Simulation summary

## Zr2ZnAl (P4/mmm)
SevenNet-l3i5 (machine-learned potential) results
remark: doubtful: it relaxed to a cell whose proportions differ from the given one's by over 8%
formation energy: -0.40 eV per atom

## orthorhombic Cr₂IrAsO₈ (Cmmm)
MVS results
remark: doubtful
magnetic moment: 0.33 μB per atom

## tetragonal TaCrF₆ (I4/mmm)
DFT (PBEsol) results
remark: doubtful
magnetic moment: 0.57 μB per atom

## tetragonal Ga₅RhU (P4/mmm), uniaxially strained by +0.8% along [100]
MACE-MPA-0 (machine-learned potential) results
lowest optical phonon at the zone centre (negative if imaginary): 97.26 cm⁻¹

## RuCo3Si8 (Cmmm)
LAK results
density of states within about 0.4 eV of the Fermi level: 0.378 states/eV per atom

## NaAcPb2S4 (F222)
BEEF-vdW results
remark: doubtful: it includes the strain energy of another functional's geometry
energy relative to the I4/mmm order: 17.57 meV/atom

## hexagonal CuUSb (P6₃/mmc)
r2SCAN meta-GGA results
remark: doubtful: this method may have relaxed the cell to another structure than the given one
volume: 20.4 Å³ per atom

## tetragonal CoPtFe₃Mn₃ (P4mm), +1.5% biaxial strain in (001), no Poisson relaxation
BEEF-vdW results
remark: doubtful
magnetic moment: 0.74 μB per atom

## orthorhombic Rh₅Hf (Cmmm), (100) plane strained biaxially by +1.5%
DFT (PBEsol) results
volume: 14.7 Å³ per atom

## orthorhombic NiPtFeMn (Pmmm)
vdW-DF2 results
remark: doubtful
mean Fermi velocity: 2.814 10⁵ m/s

## In3Al2N4Sb (R3m), at 4.5 GPa
r2SCAN meta-GGA results
theoretical band gap: 0.00 eV

## TbTe (Fm-3m), +2% biaxial strain in the (110) plane
DFT (PBEsol) results
mean in-plane stress, positive in tension: 1.765 GPa

## tetragonal Ca₂MnO₄ (dicalcium manganate) (I4/mmm)
r2SCAN meta-GGA results
remark: not the ground state
largest spin moment on one atom: 2.685 μB
measured: ordered moment = 2 μB (tetragonal, for Mn, 4.2 K)

## VNi7 (Fm-3m)
MACE-MPA-0 (machine-learned potential) results
longitudinal speed of sound in a polycrystal: 6.359 km/s
transverse speed of sound in a polycrystal: 3.379 km/s
elastic Debye temperature: 503.4 K

## trigonal Sc₂YO₃ (P3̄m1)
MACE-MPA-0 (machine-learned potential) results
formation energy: -2.96 eV per atom

## ScRh2CuB (P4/mmm)
DFT (PBEsol) results
volume: 13.2 Å³ per atom

## hexagonal Ga₅Sr₅Si (P6̄m2)
PET-MAD-S 1.6 (machine-learned potential) results
bulk modulus: 39 GPa

## orthorhombic Li₂GeSe₃ (Imm2)
EV93 results
electron effective mass: 0.40 electron masses

## orthorhombic Cu₂W₃Ta (Cmmm), uniaxially strained by +1.5% along [010]
MVS results
density of states within about 0.2 eV of the Fermi level: 0.689 states/eV per atom

## hexagonal YRbO₂ (P6₃/mmc), under an applied pressure of 10 GPa
DFT (PBEsol) results
elastic constant C33: 209.8 GPa
elastic constant C44: 49.86 GPa
Poisson's ratio (Hill average): 0.293
longitudinal speed of sound in a polycrystal: 6.181 km/s
transverse speed of sound in a polycrystal: 3.342 km/s
elastic Debye temperature: 448.3 K

## hexagonal Hf₅Ge₃ (P6₃/mcm), under an applied pressure of 8 GPa
r2SCAN meta-GGA results
lattice constant a: 7.820 Å
lattice constant c: 5.418 Å
density: 12.85 g/cm³
mean distance to the nearest neighbour: 2.687 Å
shortest distance from Ge to its first shell of neighbours: 2.679 Å
longest distance from Ge to its first shell of neighbours: 3.206 Å
measured: Hf5Ge3 (hexagonal, P63/mcm) at ambient pressure: a = 7.9 Å

## Ba4Si2N4Br2ICl (P1)
r2SCAN meta-GGA results
volume: 28.4 Å³ per atom

## SnGa4Te7 (Pc)
r2SCAN meta-GGA results
theoretical smallest direct gap: 1.388 eV

## tetragonal barium titanate (P4mm), uniaxially strained by +2.4% along [110]
HSE06 hybrid DFT results
theoretical smallest direct gap: 3.301 eV
measured: unstrained BaTiO3 (tetragonal, P4mm): smallest direct gap = 3.13 eV (single crystal, 298 K, from k^2 extrapolation, optical absorption edge)

## hexagonal YHCl₂ (P6₃/mmc), uniaxially strained by +1% along [11̄00]
LDA (VWN) results
hole mass (harmonic mean over directions): 1.905 m_e

## tetragonal MnN (manganese mononitride) (I4/mmm), (001) plane strained biaxially by -1%
HSE06 hybrid DFT results
density of states within about 0.4 eV of the Fermi level: 0.211 states/eV per atom
largest spin moment on one atom: 3.553 μB
measured: unstrained MnN (theta-MnN, tetragonally distorted NaCl type, I4/mmm): ordered moment = 3.3 μB (for Mn, 300 K, neutron powder diffraction)

## tetragonal BiIn₂CuSe₂ (I4̄m2)
DFT-LDA results
formation energy: -0.19 eV per atom

## NaH3NBr (P21)
HSE06+BSE results
binding energy of the lowest direct exciton: 1.265 eV
energy of the lowest bright exciton: 4.094 eV
refractive index at 589 nm with excitons: 1.736

## tetragonal MnMgSTe (P4/mmm)
DFT (PBEsol) results
remark: not the ground state
density of states within about 0.2 eV of the Fermi level: 0.325 states/eV per atom
mean Fermi velocity: 4.372 10⁵ m/s
spin polarisation near the Fermi level: -28.65 %
largest spin moment on one atom: 4.035 μB

## monoclinic CuLa₃O₆ (P2/m)
r2SCAN meta-GGA results
theoretical smallest direct gap: 1.298 eV

## K4IrS4 (C2/m)
vdW-DF-cx results
remark: not the ground state
magnetic moment: 0.30 μB per atom

## orthorhombic GaAgZn₂Se₄ (Amm2)
MACE-MPA-0 (machine-learned potential) results
formation energy: -0.52 eV per atom